Within r2SCAN+D3(BJ)-ATM, a neutral La self-interstitial in LaTa4O12 (space group Im-3m, #229) (34 atoms per supercell) is found to have an electronic DOS in a window of about ±0.4 eV centered on the Fermi energy of 0.136 states/eV per atom.
Ti17MoSi6C6 (space group Amm2) was studied in optPBE-vdW, where its electronic DOS in a window of about ±0.4 eV centered on the Fermi energy equals 0.604 states/eV per atom.
Within PBEsol, a neutral Nb vacancy in Nb3W5 (space group Im-3m) (32-atom cell) is found to have an electronic DOS in a window of about ±0.4 eV centered on the Fermi energy of 0.644 states/eV per atom.
Within rev-vdW-DF2, TaCo2Al (space group Fm-3m) is found to have an electronic DOS in a window of about ±0.4 eV centered on the Fermi energy of 0.559 states/eV per atom, a spin polarisation of the electronic states near the Fermi level of -2.44 % and a highest spin magnetic moment among all atomic sites of 0.980 Bohr magnetons. Experimentally, it has an ordered moment of 0.75 μB (for Co).
A Br-for-B substitution in V3B2 (space group P4/mbm, #127) (1-in-12 replacement) was studied in AM05, where its electronic DOS in a window of about ±0.4 eV centered on the Fermi energy equals 0.413 states/eV per atom.
Within HSE06, a neutral vacancy on the Ga sublattice in AgCu2GaS4 (space group Pmn2_1, #31) (32 atoms per supercell) is found to have an electronic DOS in a window of about ±0.4 eV centered on the Fermi energy of 0.489 states/eV per atom.
TaSe2 (space group P-6m2) was studied in optB88-vdW, where its electronic DOS in a window of about ±0.4 eV centered on the Fermi energy equals 0.678 states/eV per atom.
A Mn-for-Mg substitution in SrMg4La (space group F-43m, #216) (1-in-16 replacement) was studied in HSE06, where its electronic DOS in a window of about ±0.4 eV centered on the Fermi energy equals 0.662 states/eV per atom, its spin polarisation of the electronic states near the Fermi level equals -3.05 %, its total magnetization of the cell equals 4.809 Bohr magnetons and its highest spin magnetic moment among all atomic sites equals 4.825 Bohr magnetons.
Within MS0, Pb substituting for Sn (site 1 of 2) in MoPd12Sn3 (space group P4/mmm) (1 in 6) is found to have an electronic DOS in a window of about ±0.4 eV centered on the Fermi energy of 0.426 states/eV per atom, a spin polarisation of the electronic states near the Fermi level of 22.56 %, a total magnetization of the cell of 2.346 Bohr magnetons and a highest spin magnetic moment among all atomic sites of 1.038 Bohr magnetons.
Within r2SCAN+D3(BJ)-ATM, neutral H in an interstitial position in Ta4CN (space group C2/m, #12) (36 atoms per supercell) is found to have an electronic DOS in a window of about ±0.4 eV centered on the Fermi energy of 0.361 states/eV per atom.
Within HSE06, a Cr-for-Ta substitution in 1T-TaS2 (25% Cr doping) is found to have an electronic DOS in a window of about ±0.4 eV centered on the Fermi energy of 0.249 states/eV per atom, a spin polarisation of the electronic states near the Fermi level of 1.02 %, a total magnetization of the cell of 2.327 Bohr magnetons and a highest spin magnetic moment among all atomic sites of 2.834 Bohr magnetons.
Within r2SCAN, a neutral vacancy on the In sublattice in NiAuIn4 (space group P4/mmm, #123) (24 atoms per supercell) is found to have an electronic DOS in a window of about ±0.4 eV centered on the Fermi energy of 0.394 states/eV per atom.
YIn7 (space group Fm-3m, #225) was studied in HSE12s, where its electronic DOS in a window of about ±0.4 eV centered on the Fermi energy equals 0.433 states/eV per atom.
Within PBEsol, Zn substituting for Al in ScFe2Al4 (space group I4/mmm) (1 in 16) is found to have an electronic DOS in a window of about ±0.4 eV centered on the Fermi energy of 0.623 states/eV per atom, a spin polarisation of the electronic states near the Fermi level of -6.77 %, a total magnetization of the cell of 11.32 Bohr magnetons and a highest spin magnetic moment among all atomic sites of 1.572 Bohr magnetons.
Ta4Nb3V (space group P4/mmm, #123) was studied in v2-sregTM, where its electronic DOS in a window of about ±0.4 eV centered on the Fermi energy equals 1.431 states/eV per atom.
Within LDA, a neutral Sn interstitial in ScZrSnC (space group P-6m2) (32-atom cell) is found to have an electronic DOS in a window of about ±0.4 eV centered on the Fermi energy of 0.357 states/eV per atom.